At the r²SCAN level, SrSi2 (P4132) shows an a-axis lattice constant of 6.539 Å, a calculated density of 3.416 g cm⁻³, an average nearest-neighbor distance of 2.682 Å and a closest atom–atom distance of 2.390 Å. Experimentally, it has a = 6.54 Å (SrSi2 type) and a density of 3.35 g/cm³ (cubic).
According to GGA-PBEsol, Ag substituting for Be (site 1 of 3) in Be3ZnTe4 (R3m) (1 in 12) has an a-axis lattice constant of 4.066 Å, a cell parameter along the c axis of 40.21 Å, a mean distance between the dopant and its 4 nearest neighbours of 2.662 Å and a ΔV/V (per-atom volumes) of 1.855 %.
According to GGA-PBE, hexagonal Sr<sub>3</sub>CrN<sub>3</sub> (P6<sub>3</sub>/m, hexagonal) has an a-axis lattice constant of 7.819 Å, a cell parameter along the c axis of 5.244 Å, a calculated density of 4.269 g cm⁻³, an average nearest-neighbor distance of 2.133 Å and a closest atom–atom distance of 1.726 Å. As measured, Sr3CrN3 (P63/m) has a = 7.724, c = 5.249 Å (single crystal, single-crystal X-ray diffraction).
At the GGA-PBEsol level, TiTaSi4 (F222) shows an a-axis lattice constant of 4.778 Å, a cell parameter along the b axis of 8.252 Å and a cell parameter along the c axis of 8.562 Å.
According to r²SCAN, Co<sub>Pd</sub> in cubic LiPd<sub>2</sub>Sn (Fm-3m, cubic) (1 in every 16 substituted) has an a-axis lattice constant of 6.284 Å, a mean distance between the dopant and its 8 nearest neighbours of 2.680 Å and a ΔV/V (per-atom volumes) of -0.545 %.
According to GGA-PBE, C<sub>N</sub> (site 1 of 4) in monoclinic HfSi<sub>2</sub>N<sub>4</sub> (Cc, monoclinic) (1 in every 16 substituted) has an a-axis lattice constant of 6.291 Å, a cell parameter along the b axis of 9.771 Å, a cell parameter along the c axis of 5.681 Å, a mean distance between the dopant and its 2 nearest neighbours of 1.859 Å and a ΔV/V (per-atom volumes) of 1.236 %.
At the GGA-PBE level, rhombohedral rhodium aluminide (RhAl) (R-3m, rhombohedral) shows an a-axis lattice constant of 4.242 Å, a cell parameter along the c axis of 5.201 Å, a calculated density of 7.982 g cm⁻³, an average nearest-neighbor distance of 2.598 Å and an average distance from Rh to its 8 nearest neighbors of 2.599 Å. Measurements on RhAl (Pm-3m) find a density of 8.1 g/cm³ (X-ray).
According to PBE+D3(BJ), I<sub>Te</sub> in rhombohedral Sb<sub>2</sub>Se<sub>2</sub>Te (R3m, rhombohedral) (25% I doping, -1% biaxial strain in the (0001) plane) has an a-axis lattice constant of 4.067 Å, a cell parameter along the c axis of 29.32 Å, a mean distance between the dopant and its 3 nearest neighbours of 3.131 Å and a ΔV/V (per-atom volumes) of 1.495 %.
According to GGA-PBE, a sheet of HfSnS<sub>2</sub>Se<sub>2</sub> has an a-axis lattice constant of 3.720 Å, a cell parameter along the b axis of 6.610 Å, an average nearest-neighbor distance of 2.586 Å, an out-of-plane distance between the outermost atoms of 3.085 Å and an average distance from S to its 3 nearest neighbors of 2.602 Å.
At the GGA-PBE level, cubic LiPt<sub>2</sub> (Fd-3m, cubic) shows an a-axis lattice constant of 7.432 Å. Experiment gives it a = 7.6 Å (diffraction).
At the GGA-PBEsol level, cubic OsRhAl<sub>2</sub> (Fm-3m, cubic) shows an a-axis lattice constant of 5.963 Å, a calculated density of 10.88 g cm⁻³, an average nearest-neighbor distance of 2.582 Å and a closest atom–atom distance of 2.582 Å.
According to PBE+D3(BJ), Zn<sub>In</sub> in monoclinic LiInBr<sub>2</sub>I<sub>2</sub> (P2/m, monoclinic) (1 in every 4 substituted) has an a-axis lattice constant of 6.606 Å, a cell parameter along the b axis of 4.026 Å, a cell parameter along the c axis of 6.874 Å, a mean distance between the dopant and its 6 nearest neighbours of 2.773 Å and a ΔV/V (per-atom volumes) of -2.893 %.
At the GGA-PBEsol level, monoclinic Pb<sub>5</sub>Sn<sub>2</sub>S<sub>4</sub>Se<sub>3</sub> (C2, monoclinic) shows an a-axis lattice constant of 7.267 Å, a cell parameter along the b axis of 29.43 Å and a cell parameter along the c axis of 4.194 Å.
According to PBE+D3(BJ), N<sub>Se</sub> (site 1 of 3) in trigonal ordered HfSe<sub>1.5</sub>Te<sub>0.5</sub> (P-3m1, trigonal) (doped with 5.56% nitrogen) has an a-axis lattice constant of 3.727 Å, a cell parameter along the c axis of 24.66 Å, a mean distance between the dopant and its 3 nearest neighbours of 2.046 Å and a ΔV/V (per-atom volumes) of -2.057 %.
At the GGA-PBEsol level, As substituting for S (site 2 of 3) in Cd6S5Se (P-3m1) (1 in 15) shows an a-axis lattice constant of 3.852 Å, a cell parameter along the c axis of 18.96 Å, a mean distance between the dopant and its 6 nearest neighbours of 2.747 Å and a ΔV/V (per-atom volumes) of 0.588 %.
At the r²SCAN level, CuAl2-type Zr<sub>2</sub>Fe shows an a-axis lattice constant of 6.227 Å and a cell parameter along the c axis of 5.746 Å. Experimentally, it has a = 6.385, c = 5.596 Å (diffraction).